| Crystal | Space group | System | Theory | Remark | Result | lab value |
|---|---|---|---|---|---|---|
| Ba2PbSnSe3S | Pm | - | DFT-PBEsol | without LO-TO splitting | top optical phonon 189 cm⁻¹ | - |
| cubic Y4Se3S | Pm-3m | - | DFT-r2SCAN | - | energy of formation -2.08 eV per atom | - |
| cubic FeCo2Ga | Fm-3m | - | SOGGA | - | computed band gap 0.00 eV | band gap 0 eV (metallic, no gap) |
| CsTiO6Cl | P312 | +1.2% biaxial strain in the (0001) plane | PET-OMAD-S (machine-learned potential) | - | volume 15.5 Å³ per atom | - |
| rhombohedral La2Si2Te | R-3m | - | PET-OMat-S (machine-learned potential) | - | shear modulus (Hill average) 32.56 GPa; Young's modulus (Hill average) 83.23 GPa; elastic constant C11 95.10 GPa; elastic constant C12 41.62 GPa; elastic constant C13 43.24 GPa; elastic constant C33 118.8 GPa | - |
| MgSc2O4 | R3m | - | DFT-HSE06 | - | computed smallest direct gap 5.905 eV | - |
| orthorhombic Ca4Au4Bi3As | Imm2 | - | DFT-PBEsol | - | volume 24.7 Å³ per atom | - |
| orthorhombic Nb4AsP3 | Pmm2 | -1.5% (001) biaxial strain | DFT-HSE06 | without LO-TO splitting | top optical phonon 401 cm⁻¹ | - |